According to r2SCAN meta-GGA, ordered NiAs0.5Sb0.5 (space group P-6m2) (+1.5% uniaxial strain parallel to [11-20]) has a theoretical band gap of 0.0 eV.

At the DFT (PBEsol) level, zinc-blende AlAs shows a volume of 23 Å³/atom. When AlAs (F-43m) is measured, the volume is 22.67 Å³/atom (diffraction).

At the DFT (PBE) level, MoRu (space group P-6m2) shows a volume of 15 Å³/atom.

According to DFT (PBE), TaAl (space group Pm-3m) has a volume of 17 Å³/atom.

At the PET-OMat-S (machine-learned potential) level, zinc-blende AlP (space group F-43m) (-3% biaxial strain in the (110) plane, other dimensions held) (remark: without LO-TO splitting) shows a highest zone-center phonon frequency of 460 cm-1. Experiment gives unstrained AlP (F-43m) a zone-centre TO phonon of 54.3 meV.

According to r2SCAN meta-GGA, WHfS3Se (space group P3m1) has a density of states within about 0.2 eV of the Fermi level of 0.241 states/eV per atom.

According to DFT (PBE), ordered Ga0.8Al0.2As0.6Sb0.4 (space group Cm) (ε_biax = +0.8% in the (001) plane) has a lattice constant a of 14.02 Å, a lattice constant b of 4.233 Å, a lattice constant c of 10.27 Å, a density of 4.875 g/cm³, a mean distance to the nearest neighbour of 2.533 Å and a shortest distance from Al to its first shell of neighbours of 2.508 Å.

At the r2SCAN meta-GGA level, PbZrO3 (space group I4/m) (cell parameters taken from PbTiO3) shows a mean electron effective mass of 0.35 m_e.

According to DFT (PBE), BaHfInSn2 (space group Cmmm) has a volume of 30 Å³/atom.

According to DFT (PBEsol), CdMnSe2 (space group C2/m) (ε_biax = +0.5% in the (010) plane) has a net magnetic moment of 0.0 μB/atom.

According to DFT (PBEsol), ordered InAs0.5P0.5 (space group P3m1) ((0001) in-plane biaxial strain of +2%, no out-of-plane cell relaxation) has an energy relative to the unstrained cell of 9.167 meV/atom and a mean in-plane stress, positive in tension of 2.646 GPa.

According to rev-vdW-DF2, PbGe2SnTe5 (space group P3m1) (remark: doubtful) has a density of states within about 0.2 eV of the Fermi level of 0.502 states/eV per atom.